Calculated properties

Calculations on the (11-20) surface of Ge2SbAuTe5 (P3m1) (6.3 Å film) with PBE yield a workfunction of 4.41 eV.
Measurements on bulk ZnS (2H, P63mc) find a band gap of 3.91 eV (2 K, gap at Gamma). With HSE06@PBE, we obtain for wurtzite zinc sulfide(11-20) surface (#186) (3.8 Å thick film) a computed lowest direct band-gap energy E_dir of 4.234 eV.
Calculations on the (100) surface of YAg2 (I4/mmm) (9.1 Å film) with PBE yield a workfunction of 3.50 eV.
In experiments on BAs (F-43m), the volume is 13.63 Å³/atom (diffraction). With PBEsol, we obtain for w-boron arsenide an average volume per atom of 13.5 Å^3/atom.